Computed values

Calculations on CuSr2O2Cl2 (space group #139) with revPBE (remark: it relaxed far from the starting structure) yield a lattice parameter a of 3.983 angstrom and a c-axis length of 20.729 angstrom. Experiment gives it a = 3.972, c = 15.613 Å (K2NiF4-type body-centred tetragonal, 300 K, neutron diffraction). Calculations on chalcopyrite-type ZnGeP2 with LDA, under hydrostatic pressure yield a bulk modulus K of 89 GPa. As measured, it has a bulk modulus of 79 GPa (energy-dispersive x-ray diffraction in a diamond anvil cell).